MgZnSe2 in P63mc, Cu substituting for Zn, 12.5% Cu by PBE → lattice constant a 4.126 Å, lattice constant c 13.63 Å, mean distance from the doped site to its 4 nearest neighbours 2.470 Å, change in volume per atom -0.593 %
In6P4SbAs in P2, Cd substituting for In (next to 1 As, 2 P and 1 Sb), 1 in 12 by r2SCAN → lattice constant a 5.999 Å, lattice constant b 6.004 Å, lattice constant c 9.648 Å, mean distance from the doped site to its 4 nearest neighbours 2.641 Å, change in volume per atom -0.315 %
Ti2CGa MAX phase in P63/mmc by r2SCAN → lattice constant a 3.071 Å, lattice constant c 13.36 Å [observed: a = 3.07, c = 13.52 Å (MAX phase)]
Ba2Ti6O13 in C2/m by PBE → lattice constant a 15.07 Å, lattice constant b 3.975 Å, lattice constant c 9.180 Å, β of the conventional cell 98.08 °
ordered Mg<sub>0.5</sub>Zn<sub>0.5</sub>O in Pmc2<sub>1</sub> by PBEsol → lattice constant a 3.273 Å, lattice constant b 5.614 Å, lattice constant c 5.161 Å, density 4.261 g/cm³, mean distance to the nearest neighbour 1.969 Å, shortest distance between two atoms 1.965 Å
Al2NP in P3m1, Cd substituting for Al (4-fold site), 5.56% Cd by PBE → lattice constant a 3.469 Å, lattice constant c 5.903 Å, mean distance from the doped site to its nearest neighbour 2.218 Å, change in volume per atom 0.675 %
YSc<sub>5</sub>N<sub>6</sub> in Pmmm, Ti<sub>Sc</sub> (site 2 of 3), site fraction 1/10 by r2SCAN → lattice constant a 3.204 Å, lattice constant b 4.572 Å, lattice constant c 9.659 Å, mean distance from the doped site to its 6 nearest neighbours 2.176 Å, change in volume per atom -1.912 %
W<sub>3</sub>MoSe<sub>6</sub>Te<sub>2</sub> in P3m1 by PBE+D3(BJ) → lattice constant a 3.333 Å, lattice constant c 26.02 Å
IrPtGeSi in Pmn21 by r2SCAN → lattice constant a 3.608 Å, lattice constant b 5.512 Å, lattice constant c 6.137 Å, density 13.28 g/cm³, mean distance to the nearest neighbour 2.436 Å, shortest distance between two atoms 2.403 Å
GeHf<sub>5</sub>N<sub>8</sub> in Pm by PBEsol → lattice constant a 7.975 Å, lattice constant b 3.470 Å, lattice constant c 8.479 Å
Hf2Zr3NbN6 in P3m1, V substituting for Nb, 1 in 4 by PBEsol → lattice constant a 3.108 Å, lattice constant c 16.28 Å, mean distance from the doped site to its 6 nearest neighbours 2.185 Å, change in volume per atom -0.625 %
γ-HAlO<sub>2</sub> in Cmc2<sub>1</sub>, at a (010) biaxial strain of +0.8% by PBE+D3(BJ) → lattice constant a 2.898 Å, lattice constant b 11.85 Å, lattice constant c 3.750 Å [observed: HAlO2 (Cmc21): a = 2.876, b = 12.24, c = 3.709 Å (diffraction, on the paper's own axes)]
Rh2AgCu in P1 by PBEsol → lattice constant a 2.719 Å, lattice constant b 4.610 Å, lattice constant c 4.719 Å, density 11.28 g/cm³, mean distance to the nearest neighbour 2.562 Å, mean distance from Rh to its 12 nearest neighbours 2.697 Å
ordered Nb<sub>3</sub>Al<sub>0.5</sub>In<sub>0.5</sub> in Pm-3, Ta<sub>Nb</sub>, 8.33% Ta doping by PBE → lattice constant a 5.258 Å, mean distance from the doped site to its 14 nearest neighbours 3.050 Å, change in volume per atom 0.031 %
Co2FeAl in Fm-3m by PBE → lattice constant a 5.698 Å [observed: a = 5.73 Å (Heusler)]
HfSeTe in P3m1 by r²SCAN+D3(BJ) → lattice constant a 3.856 Å, lattice constant c 6.501 Å